Simulation summary

GW (G₀W₀@LDA) predicts that ideal beta-cristobalite GeO2 (space group Fd-3m) (on the lattice of TiO2) has a computed lowest direct band-gap energy E_dir of 3.431 eV. When unstrained GeO2 (rutile, P42/mnm) is measured, the band gap is 4.68 eV (10 K, optical absorption).
HSE06@PBE gives GeSi3O8 (space group C2) (-0.75% biaxial strain in the (001) plane) a computed lowest direct band-gap energy E_dir of 6.599 eV.